At the r2SCAN+D4 level, chalcopyrite AgFeSe$_{2}$ shows a volume of 23.7 Å³/atom. At the PBE+D3 level, scheelite-type BaMoO4 [I41/a] shows a highest phonon at Γ with LO-TO splitting of 888 cm⁻¹. At the HSE06 level, Fe$_{2}$BP$_{3}$O$_{12}$ [P6$_{3}$/m] shows a volume of 11.7 Å³/atom. When it is measured, the volume is 11.52 Å³/atom (293 K, diffraction). At the revPBE+D3 level, full-Heusler Ni$_{2}$TiSn shows a net moment of 0.00 μB/atom. According to r2SCAN0, monoclinic Ba2CuO6Te [No. 12] has a spin moment of Cu of 0.79 μB. At the vdW-DF2, Reuss's bound, as under hydrostatic pressure level, CuSe$_{3}$Br [Pmna] shows a bulk modulus of 16 GPa. According to HSE06+D3, antifluorite Mg2Ge [Fm-3m] has an elastic constant C33 of 132 GPa, an elastic constant C44 of 53.9 GPa and an elastic constant C66 of 53.9 GPa. Experiment gives it a C44 of 47 GPa (single crystal, 298 K, adiabatic). At the optB88-vdW level, orthorhombic PdS2 [Pbca] shows an energy of formation of -0.32 eV/atom. As measured, it has a formation enthalpy of -78.211 kJ/mol (298 K). According to HSEsol, delafossite CuGaO$_{2}$ [R$\bar{3}$m] has a volume of 10.7 Å³/atom. Measurements on it find a volume of 11.32 Å³/atom (diffraction). According to r2SCAN+D4, BaTi$_{4}$O$_{9}$ [Pmmn] has a static permittivity of 44.6. Experimentally, BaTi4O9 (Pmmn) has a static permittivity of 40 (ceramic, 298 K). At the BLYP level, Pb$_{4}$(BO$_{3}$)$_{2}$(SO$_{4}$) [P2$_{1}$/c] (remark: it relaxed far from the starting structure) shows an energy of formation of -1.72 eV/atom. According to r²SCAN, GdC2 [I4/mmm] has an energy of formation of -0.27 eV/atom. In the lab, it shows a formation enthalpy of -25 kcal/mol (298 K). At the vdW-DF-cx level, alpha-PdSn$_{2}$ shows an energy of formation of -0.40 eV/atom. When it is measured, the formation enthalpy is -150 kJ/mol (at 300 K, by direct drop calorimetry). At the HSE06+D3 level, Ba2ZnWO6 [Fm-3m] shows an energy of formation of -2.60 eV/atom. At the HSEsol, Reuss's bound, as under hydrostatic pressure level, tetragonal CeRu2Si2 [No. 139] shows a bulk modulus of 135 GPa. At the PBEsol level, auricupride (Cu$_{3}$Au) shows a bulk modulus of 171 GPa. Measurements on Cu3Au (Pm-3m) find a bulk modulus of 152 GPa.